DFT results

r2SCAN run on ZrTiSi4 (F222, No. 22), neutral vacancy on the Si sublattice (next to 9 Si, 3 Ti and 2 Zr), 36 atoms per supercell finished: electronic density of states near the Fermi level (within about 0.4 eV) = 0.404 states/eV per atom
optB88-vdW run on TaWSe4 (P-6m2, No. 187) finished: electronic density of states near the Fermi level (within about 0.4 eV) = 0.365 states/eV per atom
r2SCAN run on Nb2SiN (Amm2, No. 38) finished: electronic density of states near the Fermi level (within about 0.4 eV) = 0.421 states/eV per atom
r2SCAN run on HfZr4C2N3 (Cm), neutral H interstitial, 30-atom cell finished: electronic density of states near the Fermi level (within about 0.4 eV) = 0.245 states/eV per atom
PBEsol run on Pd2Ni2SiGe3 (Pm, No. 6), +3% biaxial strain in the (001) plane, indexed on the ordered cell finished: electronic density of states near the Fermi level (within about 0.4 eV) = 0.297 states/eV per atom
LDA run on Sc2ZrAs2Se2 (Pmmm), neutral Se-on-As antisite (4-fold site), 28-atom cell finished: electronic density of states near the Fermi level (within about 0.4 eV) = 0.327 states/eV per atom
AM05 run on TiHfCN (I-4m2, No. 119) finished: electronic density of states near the Fermi level (within about 0.4 eV) = 0.280 states/eV per atom
PBE run on Hf3ZrN4 (Imm2, No. 44), Hf-site Pb (site 1 of 2), 16.7% Pb-doped finished: electronic density of states near the Fermi level (within about 0.4 eV) = 0.286 states/eV per atom
PBE run on Ti2CN (P4/mmm, No. 123) finished: electronic density of states near the Fermi level (within about 0.4 eV) = 0.306 states/eV per atom
PBE run on Ni (Fm-3m) finished: electronic density of states near the Fermi level (within about 0.4 eV) = 1.466 states/eV per atom, spin polarisation near the Fermi level = -67.73 %, largest single-site spin moment (m_max) = 0.683 μB [measured: ordered moment = 0.6 μB (for Ni, reduced to saturation at 0 K)]
GFN1-xTB (tight binding) run on TiNbS4 (Cmmm) finished: electronic density of states near the Fermi level (within about 0.4 eV) = 0.863 states/eV per atom
PBE run on TaNbC2 (P-6m2) finished: electronic density of states near the Fermi level (within about 0.4 eV) = 0.741 states/eV per atom